Simulation summary

trigonal PtIrNi in P3m1, #156 was studied in SevenNet-0 (machine-learned potential), where its formation enthalpy equals 0.07 eV atom⁻¹.

orthorhombic Zn2LiGaSe4 in Amm2, #38 was studied in MACE-MPA-0 (machine-learned potential), where its formation enthalpy equals -0.78 eV atom⁻¹.

Within r2SCAN, rhombohedral MgHg4S2Se3 in R3m, #160 (biaxially strained by -2.25% in the (0001) plane, cell otherwise fixed) is found to have an E_strained − E_unstrained of 11.02 meV/atom and an avg. in-plane stress (+ = tension) of -2.925 GPa.

Within r2SCAN, cubic Rb3VTe4 in I-43m, #217 is found to have a V/N of 42.3 Å³ per atom.

trigonal Cd4HgZnS6 in P3m1, #156 was studied in B3LYP, where its calculated energy gap equals 2.04 eV.

LuInO3 in R3c (on the lattice of LuBiO3) was studied in HSE06, where its electron band mass equals 0.29 m0.

Within SevenNet-0 (machine-learned potential), LaPd4Zn in P-6m2 is found to have a modulus of rigidity (Hill average) of 26.25 GPa, a Hill-averaged Young's modulus of 73.74 GPa, a relative total energy (Cmmm phase taken as zero) of 69.09 meV/atom, a Hill-averaged Poisson ratio of 0.405, a longitudinal wave velocity of the polycrystalline aggregate of 4.207 km s⁻¹ and a transverse acoustic velocity v_T in polycrystalline form of 1.684 km s⁻¹.

Co2PtMn in Pmmm was studied in r2SCAN, where its DOS within ~0.4 eV of E_F equals 0.913 states/eV per atom and its max. atomic spin moment m_s equals 3.815 μ_B.

orthorhombic Li2CdSiS2Se2 in Fmm2, #42 was studied in PBEsol, where its V/N equals 21.9 Å³ per atom.

cubic Ta in Fd-3m, #227 was studied in r2SCAN, where its V/N equals 18.6 Å³ per atom. In experiments on Ta (P-421m), the volume is 18.34 Å³/atom (diffraction).

Na2TlSbO4 in I-42m was studied in BLYP (remark: doubtful: it includes the strain energy of another functional's geometry), where its formation enthalpy equals -1.38 eV atom⁻¹.

trigonal AuCuBr6 in P3, #143 was studied in PET-OMAD-S (machine-learned potential), where its transverse acoustic velocity v_T in polycrystalline form equals 1.211 km s⁻¹ and its elastic Debye temperature θ_D equals 136.3 K.